First-principles data

[rev-vdW-DF2] Rh (rhodium): average volume per atom = 13.8 Å³/atom [observed: volume 13.75 Å³/atom (diffraction)]
[PBE+U] rutile iron(II) fluoride [P4₂/mnm]: aggregate shear modulus = 31.4 GPa, tensile modulus (isotropic) = 84.7 GPa, orientation-averaged Poisson's ratio = 0.347, c11 = 111 GPa, c12 = 81.9 GPa, c13 = 75.1 GPa [observed: C11 121.1 GPa (298 K), C12 98.72 GPa (1.5 K), C13 93.04 GPa (1.5 K)]
[AM05] CsBa2SnS4Cl [P21/c]: cell parameter a = 9.981 angstrom, length of lattice vector b = 8.871 angstrom, unit-cell parameter c = 12.610 angstrom, angle between the a and c axes = 91.06 °
[vdW-DF3-opt2] inverse Heusler Fe₂CoGa: spin magnetic moment of Fe = 2.55 μB, spin magnetic moment of Co = 1.06 μB
[HSE06] calcite-type gallium borate: enthalpy of formation = -2.22 eV atom⁻¹
[PBE] tetragonal bismuth oxybromide (remark: it relaxed far from the starting structure; the highest polar mode's): ν_TO(Γ) = 464 cm-1
[r2SCAN+D3] Na₇Co₂O₆ [C2/c]: spin magnetic moment of Co = 2.48 μB, spin magnetic moment of O = 0.26 μB
[r2SCANh] BaTe₄O₉ [C2/c]: optical permittivity ε_opt = 3.88
[MS2] B1 potassium iodide: average volume per atom = 44.5 Å³/atom [observed: volume 44.09 Å³/atom (diffraction)]
[vdW-DF2] Ca3Al2Si3O12 [Ia-3d]: longitudinal elastic wave velocity = 9.05 km/s, S-wave velocity V_S = 5.33 km/s, Debye characteristic temperature = 791 K [observed: longitudinal speed of sound 9.31 km/s (grossular (garnet)), transverse speed of sound 5.498 km/s (295 K, Voigt-Reuss-Hill average of measured elastic constants), Debye temperature 824 K (grossular garnet, 300 K)]
[vdW-DF3-opt2] CuSe₃Br [Pmna]: cell parameter a = 14.408 angstrom, length of lattice vector b = 4.457 angstrom, unit-cell parameter c = 7.671 angstrom [observed: a = 14.363, b = 4.488, c = 7.696 Å (diffraction, on the paper's own axes)]
[vdW-DF-cx] ICl (iodine monochloride) [P2₁/c]: cell parameter a = 11.862 angstrom, length of lattice vector b = 4.263 angstrom, unit-cell parameter c = 11.747 angstrom, angle between the a and c axes = 116.26 °
[PBE+D3] NaV₂O₄ [C2/c]: longitudinal elastic wave velocity = 6.05 km/s, S-wave velocity V_S = 3.34 km/s, Debye characteristic temperature = 444 K
[PBEsol] kesterite copper zinc germanium selenide: enthalpy of formation = -0.34 eV atom⁻¹
[optB88-vdW] NaCl-type lithium hydride: B_0 = 36 GPa [observed: bulk modulus 32.5 GPa (polycrystal, 298 K, 7Li isotope, adiabatic, ultrasound)]
[LDA] Hg₃Se₂Br₂ [C2/m]: cell parameter a = 16.938 angstrom, length of lattice vector b = 9.062 angstrom, unit-cell parameter c = 9.909 angstrom, angle between the a and c axes = 90.85 ° [observed: a = 17.529, b = 9.408, c = 9.775 Å (on the paper's own axes)]
[LDA] delafossite PdCrO₂ (remark: in its own antiferromagnetic order): net spin moment = 0.00 μB/atom
[B3LYP] cubic thallium manganese chloride: calculated band-gap energy = 5.31 eV
[PBEsol] ceria (CeO₂), r²SCAN-relaxed geometry (remark: on the structure from r²SCAN, of the electrons alone, at long wavelengths): index of refraction = 2.80, Δn = 0.000 [observed: refractive index 2.33]
[r2SCAN+rVV10] ScCl₃ (scandium chloride) [R3̄]: cell parameter a = 6.346 angstrom, unit-cell parameter c = 17.579 angstrom [observed: a = 6.384, c = 17.78 Å (BiI3 type)]
[PBE] hexagonal YAlO3 [P63/mmc]: cell parameter a = 3.478 angstrom, unit-cell parameter c = 11.458 angstrom [observed: a = 3.678, c = 10.52 Å (hexagonal)]
[HSEsol] TiBr4 [Pa-3]: calculated direct band gap = 4.02 eV
[PBEsol] YTe3 [Cmcm]: enthalpy of formation = -0.96 eV atom⁻¹
[revPBE] Heusler Co₂FeSi: spin magnetic moment of Co = 1.40 μB, spin magnetic moment of Fe = 2.85 μB [observed: ordered moment 1.2 μB (L2_1 full Heusler, for Co, 300 K, XMCD at L2), ordered moment 2.6 μB (L2_1 full Heusler, for Fe, 300 K, XMCD at L2)]
[r²SCAN] Ca₄LaO(BO₃)₃ (lanthanum calcium oxyborate) [Cm]: cell parameter a = 8.144 angstrom, length of lattice vector b = 16.036 angstrom, unit-cell parameter c = 3.626 angstrom, angle between the a and c axes = 101.45 ° [observed: a = 8.168, b = 16.081, c = 3.63 Å (X-ray diffraction, on the paper's own axes)]
[r2SCAN with spin-orbit coupling] Cd12Ge17B8O58 [P-4], on the r2SCAN structure: calculated band-gap energy = 2.69 eV [observed: Cd12Ge17B8O58 (phase not stated): band gap 4.27 eV (powder)]
[AM05] rock-salt lithium chloride [Fm3̄m]: longitudinal elastic wave velocity = 5.30 km/s, S-wave velocity V_S = 3.17 km/s, Debye characteristic temperature = 407 K [observed: longitudinal speed of sound 5.273 km/s (rock salt, 295 K, Hill average of measured single-crystal constants, ultrasonic pulse), transverse speed of sound 3.06 km/s (at 298 K), Debye temperature 422 K]
[PBE] beta-cadmium tellurite: cell parameter a = 7.659 angstrom, length of lattice vector b = 14.668 angstrom, unit-cell parameter c = 11.275 angstrom [observed: a = 7.458, b = 14.522, c = 11.046 Å (293 K, diffraction, on the paper's own axes)]
[PBEsol] BaCrO4 [Pnma]: calculated band-gap energy = 2.87 eV [observed: band gap 2.63 eV]
[HSEsol] HoPt₂ [Fd3̄m]: average volume per atom = 17.9 Å³/atom [observed: volume 18.19 Å³/atom (diffraction)]
[LAK] perovskite KCuF3 [I4/mcm]: spin magnetic moment of Cu = 0.77 μB [observed: ordered moment 0.49 μB (for Cu)]
[HSEsol] EuIrGe3 [I4mm]: spin magnetic moment of Eu = 6.88 μB